{"compound": "tetragonal Ba2WMoO8", "space_group": "I-4, tetragonal", "method": "DD-RSH-CAM", "theoretical largest energy gap near the Fermi level [eV]": 7.814, "theoretical energy of the lowest unoccupied state relative to the highest occupied state [eV]": 7.814}
{"compound": "orthorhombic Ga3AlN4", "space_group": "Fmm2, orthorhombic", "system": "In_Al, on 1 of 4 sublattice sites", "method": "hybrid DFT (HSE06)", "theoretical largest energy gap near the Fermi level [eV]": 3.157, "theoretical energy of the lowest unoccupied state relative to the highest occupied state [eV]": 3.157, "measured": "Ga3AlN4 (alloy, P63mc): band gap 3.95 eV (film, 106 nm, 300 K, spectroscopic ellipsometry)"}
{"compound": "MgCd3SeTe3", "space_group": "Amm2", "method": "PBEsol+D3(BJ)", "theoretical largest energy gap near the Fermi level [eV]": 0.723, "theoretical energy of the lowest unoccupied state relative to the highest occupied state [eV]": 0.723}
{"compound": "hexagonal Bi2Ge3O9", "space_group": "P63/m, hexagonal", "system": "W_Ge, on 1 of 6 sublattice sites", "method": "DFT (r2SCAN)", "theoretical largest energy gap near the Fermi level [eV]": 2.209, "theoretical energy of the lowest unoccupied state relative to the highest occupied state [eV]": 2.209}
{"compound": "cubic Hf3N4", "space_group": "I-43d, cubic", "system": "Zn_Hf, 16.7% Zn substitution", "method": "TASK", "theoretical largest energy gap near the Fermi level [eV]": 2.322, "theoretical energy of the lowest unoccupied state relative to the highest occupied state [eV]": 0.000, "measured": "undoped Hf3N4 (I-43d): band gap 1.8 eV (at an unstated temperature, by x-ray absorption and emission)"}
{"compound": "triclinic Zn20S4TeSe15", "space_group": "P1, triclinic", "method": "DD-RSH-CAM+SOC", "theoretical largest energy gap near the Fermi level [eV]": 2.661, "theoretical energy of the lowest unoccupied state relative to the highest occupied state [eV]": 2.661}
{"compound": "tetragonal InGa2AlAs4", "space_group": "P-42m, tetragonal", "system": "Mg_In, on 1 of 4 sublattice sites", "method": "hybrid DFT (HSE06)", "theoretical largest energy gap near the Fermi level [eV]": 1.316, "theoretical energy of the lowest unoccupied state relative to the highest occupied state [eV]": 0.000}
{"compound": "SrCaPI", "space_group": "R3m", "method": "MS1", "theoretical largest energy gap near the Fermi level [eV]": 2.127, "theoretical energy of the lowest unoccupied state relative to the highest occupied state [eV]": 2.127}
{"compound": "tetragonal AgPbSeF", "space_group": "P4/nmm, tetragonal", "system": "neutral V_Se, 32-atom host supercell", "method": "HISS", "theoretical largest energy gap near the Fermi level [eV]": 1.294, "theoretical energy of the lowest unoccupied state relative to the highest occupied state [eV]": 1.294}
{"compound": "RbKAgP", "space_group": "P21/m", "system": "neutral Ag vacancy, 32-atom cell", "method": "DFT (PBEsol)", "theoretical largest energy gap near the Fermi level [eV]": 1.069, "theoretical energy of the lowest unoccupied state relative to the highest occupied state [eV]": 0.000}
{"compound": "monoclinic SnWO5", "space_group": "C2, monoclinic", "method": "hybrid DFT (HSE06)", "theoretical largest energy gap near the Fermi level [eV]": 3.810, "theoretical energy of the lowest unoccupied state relative to the highest occupied state [eV]": 3.810}
{"compound": "trigonal SnGeSiO6", "space_group": "P312, trigonal", "system": "neutral O_i, 27-atom host supercell", "method": "BLYP+D3(BJ)", "theoretical largest energy gap near the Fermi level [eV]": 1.413, "theoretical energy of the lowest unoccupied state relative to the highest occupied state [eV]": 1.413}
{"compound": "wolframite-type ScTaO4", "space_group": "P2/c, monoclinic", "method": "DD-r²SCANH", "theoretical largest energy gap near the Fermi level [eV]": 6.623, "theoretical energy of the lowest unoccupied state relative to the highest occupied state [eV]": 6.623}
{"compound": "8H-ZnS", "method": "MS1", "theoretical largest energy gap near the Fermi level [eV]": 2.725, "theoretical energy of the lowest unoccupied state relative to the highest occupied state [eV]": 2.725, "measured": "band gap 3.83 eV (8H)"}
{"compound": "monoclinic Cs3RbAu2Sb2", "space_group": "Pm, monoclinic", "method": "HSE03", "theoretical largest energy gap near the Fermi level [eV]": 1.467, "theoretical energy of the lowest unoccupied state relative to the highest occupied state [eV]": 1.467}
{"compound": "Li2BeSiSe4", "space_group": "I-4", "method": "DFT (PBEsol)", "theoretical largest energy gap near the Fermi level [eV]": 2.519, "theoretical energy of the lowest unoccupied state relative to the highest occupied state [eV]": 2.519}
{"compound": "SiAsS", "system": "ultrathin sheet", "method": "HSE12s", "theoretical largest energy gap near the Fermi level [eV]": 2.484, "theoretical energy of the lowest unoccupied state relative to the highest occupied state [eV]": 2.484}
{"compound": "Cs5Nb2S4Br9", "space_group": "Immm", "method": "DFT (PBEsol)", "theoretical largest energy gap near the Fermi level [eV]": 1.730, "theoretical energy of the lowest unoccupied state relative to the highest occupied state [eV]": 1.730}
{"compound": "MgSiO3", "space_group": "Imm2", "system": "F substituting for O (site 1 of 4), 1 in 18", "method": "TASK", "theoretical largest energy gap near the Fermi level [eV]": 6.646, "theoretical energy of the lowest unoccupied state relative to the highest occupied state [eV]": 0.000, "measured": "undoped MgSiO3 (enstatite, Pbca): band gap 8.8 eV (300 K, normal-incidence specular reflectance)"}
{"compound": "CdZn2S3", "space_group": "Cm", "system": "In substituting for Cd (site 2 of 2), 1 in 6", "method": "DFT (PBEsol)", "remark": "doubtful: the moment doesn't fit the electron count, so bands are partly filled on this k-mesh", "theoretical largest energy gap near the Fermi level [eV]": 1.334, "theoretical energy of the lowest unoccupied state relative to the highest occupied state [eV]": 0.000}
{"compound": "tetragonal perovskite KNbO3", "system": "Na_K, on 1 of 8 sublattice sites", "method": "DFT (r2SCAN)", "theoretical largest energy gap near the Fermi level [eV]": 2.024, "theoretical energy of the lowest unoccupied state relative to the highest occupied state [eV]": 2.024}
{"compound": "orthorhombic AgCu2PS4", "space_group": "Pmn21, orthorhombic", "system": "Pd_Cu, 12.5% Pd substitution", "method": "hybrid DFT (HSE06)", "remark": "doubtful", "theoretical largest energy gap near the Fermi level [eV]": 1.138}
{"compound": "monoclinic Na3BS3", "space_group": "C2/c, monoclinic", "method": "r²SCAN+rVV10", "theoretical largest energy gap near the Fermi level [eV]": 2.916, "theoretical energy of the lowest unoccupied state relative to the highest occupied state [eV]": 2.916}
{"compound": "ilmenite-type ZnTiO3", "space_group": "R-3", "system": "Cd substituting for Zn, 12.5% Cd", "method": "evGW@r²SCAN", "remark": "doubtful: differences from other cells or methods may come from unequal k-meshes, smearings or other settings", "theoretical largest energy gap near the Fermi level [eV]": 6.022, "theoretical energy of the lowest unoccupied state relative to the highest occupied state [eV]": 6.022, "measured": "undoped ZnTiO3 (R-3): band gap 3.1 eV"}
{"compound": "trigonal Li2SrSe2", "space_group": "P-3m1, trigonal", "system": "neutral Sr_i, 30-atom host supercell", "method": "SOGGA", "theoretical largest energy gap near the Fermi level [eV]": 2.555, "theoretical energy of the lowest unoccupied state relative to the highest occupied state [eV]": 0.000}
{"compound": "monoclinic BaW2O6", "space_group": "C2/m, monoclinic", "method": "rev-vdW-DF2", "remark": "doubtful", "theoretical largest energy gap near the Fermi level [eV]": 1.434}
{"compound": "monoclinic Mg4CdZnSe6", "space_group": "P2/m, monoclinic", "method": "N12", "theoretical largest energy gap near the Fermi level [eV]": 0.704, "theoretical energy of the lowest unoccupied state relative to the highest occupied state [eV]": 0.704}
{"compound": "M-YTaO4", "space_group": "C2/c, monoclinic", "method": "hybrid DFT (HSE06)", "theoretical largest energy gap near the Fermi level [eV]": 5.742, "theoretical energy of the lowest unoccupied state relative to the highest occupied state [eV]": 5.742, "measured": "band gap 5.0 eV (transmittance)"}
{"compound": "Si2CN4", "space_group": "Pc", "method": "hybrid DFT (HSE06)", "theoretical largest energy gap near the Fermi level [eV]": 5.799, "theoretical energy of the lowest unoccupied state relative to the highest occupied state [eV]": 5.799}
{"compound": "MgGa2Se2Te2", "space_group": "P1", "system": "Al substituting for Mg, 1 in 5", "method": "hybrid DFT (HSE06)", "theoretical largest energy gap near the Fermi level [eV]": 2.172, "theoretical energy of the lowest unoccupied state relative to the highest occupied state [eV]": 0.000}
{"compound": "orthorhombic Sc2S3", "space_group": "Fddd, orthorhombic", "system": "La_Sc (site 2 of 2), 12.5% La substitution", "method": "DFT (LDA)", "theoretical largest energy gap near the Fermi level [eV]": 0.842, "theoretical energy of the lowest unoccupied state relative to the highest occupied state [eV]": 0.842, "measured": "Sc2S3 (Fddd): optical gap 2.53 eV (at an unstated temperature, by diffuse reflectance, on a powder)"}
{"compound": "monoclinic LiCrS2", "space_group": "C2/m, monoclinic", "system": "neutral V_Li, 32-atom host supercell", "method": "DFT (PBEsol)", "theoretical largest energy gap near the Fermi level [eV]": 0.754, "theoretical energy of the lowest unoccupied state relative to the highest occupied state [eV]": 0.000}